| Crystal | Symmetry | Case | lab value | Method | Result |
|---|---|---|---|---|---|
| orthorhombic Ca2O4Sn | Pbam | element: Sn | - | r²SCAN | site-to-site spread in ¹¹⁹Sn isomer shift (δ_max − δ_min) 0.00 mm/s; ¹¹⁹Sn quadrupole splitting 1.19 mm/s |
| orthorhombic K2OS3U | Pnma | - | - | r²SCAN | bulk elastic modulus 25 GPa |
| eta-Fe3NNb3 | Fd-3m | - | - | r²SCAN | calculated density 8.16 g/cc; decomposition energy (negative if stable) -16 meV atom⁻¹; cohesive energy 5.92 eV/atom; DOS(EF) 0.43 per eV per atom |
| monoclinic Br8K2Sr3 | C2/m | - | - | r²SCAN | magnetization M 0.00 Bohr magnetons per atom |
| hexagonal C2GaNb3(0001) surface | P63/mmc | slab: large | - | RPBE | energy of adsorption of OH (GGA-RPBE) -1.604 eV |
| rhombohedral AgAl2Pr(02-21) surface | R-3m | - | - | r²SCAN | non-dissociative CH4 adsorption energy with the r2SCAN functional -0.18 eV |
| tetragonal PdSiZr4(100) surface | P4/mcc | - | - | r²SCAN | E_surf 1.85 J/m2 |
| monoclinic CaO6Sr2W | P21/c | - | band gap 3.6 eV (powder, diffuse reflectance) | HSE06 | calculated direct band gap 4.70 eV |
| α-Ba2O7P2 | - | - | - | r2SCAN+rVV10 | G-modulus 29 GPa; Young's modulus 76 GPa |
| orthorhombic As4Hf3Ni4 | Immm | - | - | r²SCAN | V/N 14.9 Å³/atom |
| orthorhombic Al3La2Pt4 | Cmce | - | - | r²SCAN | calculated bandgap energy 0.00 eV |
| cubic GeMgRh2 | Fm-3m | - | - | r²SCAN | calculated density 9.07 g/cc; decomposition energy (negative if stable) -5 meV atom⁻¹; cohesive energy 4.76 eV/atom; DOS(EF) 0.27 per eV per atom |
| orthorhombic FeGd3O6 | Cmc21 | - | - | r2SCAN+U | calculated density 7.45 g/cc; decomposition energy (negative if stable) 9 meV atom⁻¹ |
| α-AgO4S | C2/c | - | - | r2SCAN+rVV10 | magnetization M 0.00 Bohr magnetons per atom |
| orthorhombic Al4NiSr | Pmma | - | - | r²SCAN | lowest E_f (antisite pair) 1.77 eV |
| orthorhombic AlGe2Sr3(103) surface | Pnma | - | - | r²SCAN | E_surf 0.66 J/m2 |